First-principles data

[revTPSS] NaSmP2S6 (P21/c): cell parameter a = 11.797 angstrom, b lattice parameter = 7.382 angstrom, c lattice constant = 11.081 angstrom, β angle = 112.60 deg
[r2SCAN] Pb3BiV3O12 (Cc): cell parameter a = 10.793 angstrom, b lattice parameter = 15.259 angstrom, c lattice constant = 9.339 angstrom, β angle = 125.29 deg
[r2SCAN] CsNbB2O6 (Pmn21): cell parameter a = 7.577 angstrom, b lattice parameter = 3.998 angstrom, c lattice constant = 9.762 angstrom; vs measured: a = 7.527, b = 3.988, c = 9.717 Å (diffraction, on the paper's own axes)
[revTPSS] rock-salt CaO (Fm-3m): cell parameter a = 4.806 angstrom; vs measured: a = 4.811 Å (fcc, 298 K)
[PBE0] rutile MnF2 (P42/mnm): cell parameter a = 4.899 angstrom, c lattice constant = 3.310 angstrom; vs measured: a = 4.873 Å (rutile)
[revTPSS] alpha-La2S3: cell parameter a = 7.581 angstrom, b lattice parameter = 4.157 angstrom, c lattice constant = 15.830 angstrom; vs measured: a = 7.66, b = 4.22, c = 15.95 Å (diffraction, on the paper's own axes)
[PBE] wurtz-stannite AgCd2GaS4: cell parameter a = 8.235 angstrom, b lattice parameter = 7.004 angstrom, c lattice constant = 6.690 angstrom; vs measured: a = 8.139, b = 6.939, c = 6.601 Å (293 K, diffraction, on the paper's own axes)
[HSE06] beta-SeCl4 (remark: it relaxed far from the starting structure): cell parameter a = 18.480 angstrom, b lattice parameter = 9.972 angstrom, c lattice constant = 18.800 angstrom, β angle = 123.73 deg
[r²SCAN+rVV10] CeNi2Al3 (P6/mmm): cell parameter a = 5.247 angstrom, c lattice constant = 4.010 angstrom; vs measured: a = 5.28, c = 4.04 Å (CaCu5 type superstructure)
[PBE] Co2B (I4/mcm): cell parameter a = 4.949 angstrom; vs measured: a = 5.016, c = 4.221 Å (C16 type)
[vdW-DF-cx] CaZn2 (Imma): cell parameter a = 4.502 angstrom, b lattice parameter = 7.235 angstrom, c lattice constant = 7.426 angstrom; vs measured: a = 4.591, b = 7.337, c = 7.667 Å (on the paper's own axes)
[LAK] skutterudite LaOs4Sb12: cell parameter a = 9.509 angstrom; vs measured: a = 9.303 Å (filled skutterudite)
[AM05] antifluorite Rb2S (Fm-3m): cell parameter a = 7.766 angstrom; vs measured: a = 7.65 Å
[HSE06+D3] WOCl4 (I4) (remark: D3 may have made this false): cell parameter a = 8.411 angstrom, c lattice constant = 3.920 angstrom; vs measured: a = 8.48, c = 3.995 Å (crystal structure determination)
[PBEsol] η-TiNi3: cell parameter a = 5.037 angstrom, c lattice constant = 8.212 angstrom; vs measured: a = 5.11, c = 8.33 Å (DO24)
[PBEsol] 2H-WSe2: cell parameter a = 3.271 angstrom, c lattice constant = 13.224 angstrom; vs measured: a = 3.287, c = 12.983 Å (2H hexagonal, powder, 300 K, synchrotron XRD)